{"formula": "Ba3In2O5Te", "sg": "P4/mmm", "xc": "HSE06", "mean atomic volume [Å3/atom]": 19.7}
{"formula": "valentinite (Sb2O3)", "xc": "r2SCAN+rVV10", "mean atomic volume [Å3/atom]": 16.3, "experiment": "volume = 16.56 Å³/atom (diffraction)"}
{"formula": "NaMnFeH7", "sg": "Imm2", "xc": "PBE", "mean atomic volume [Å3/atom]": 7.9}
{"formula": "Re2Se3S", "sg": "P-1", "xc": "r2SCAN+rVV10", "mean atomic volume [Å3/atom]": 20.4}
{"formula": "PtBi4", "sg": "P4/nbm", "xc": "r2SCAN+rVV10", "mean atomic volume [Å3/atom]": 28.0}
{"formula": "InCrF6", "sg": "Imma", "xc": "r2SCAN+U", "mean atomic volume [Å3/atom]": 18.9}
{"formula": "CaTi2O4", "sg": "Cmcm", "xc": "PBE", "mean atomic volume [Å3/atom]": 10.9, "experiment": "volume = 10.87 Å³/atom (diffraction)"}
{"formula": "NaAgAs2S4", "sg": "P1", "xc": "r2SCAN", "mean atomic volume [Å3/atom]": 21.3}
{"formula": "Na2Si3TeO10", "sg": "P-1", "xc": "r2SCAN", "mean atomic volume [Å3/atom]": 10.5}
{"formula": "MgBeF4", "sg": "Pmn21", "xc": "PBE", "mean atomic volume [Å3/atom]": 10.7}
{"formula": "Li2FeCrO4", "sg": "P2/c", "xc": "r2SCAN+U", "mean atomic volume [Å3/atom]": 8.7}
{"formula": "CsCuBr3", "sg": "Pm-3m", "xc": "r2SCAN", "mean atomic volume [Å3/atom]": 28.4, "experiment": "CsCuBr3 (C2221): volume = 30.98 Å³/atom (diffraction)"}
{"formula": "Ca2MgP2", "sg": "Pnma", "xc": "r2SCAN", "mean atomic volume [Å3/atom]": 23.7}
{"formula": "α-quartz BeF2", "xc": "r2SCAN+U", "mean atomic volume [Å3/atom]": 10.8, "experiment": "volume = 11.21 Å³/atom (100 K, diffraction)"}
{"formula": "RbReO4", "sg": "I41/a", "xc": "r2SCAN+rVV10", "mean atomic volume [Å3/atom]": 18.1}
{"formula": "PbCl2", "sg": "P3", "xc": "r2SCAN+rVV10", "mean atomic volume [Å3/atom]": 27.3, "experiment": "PbCl2 (Pnma): volume = 25.91 Å³/atom (diffraction)"}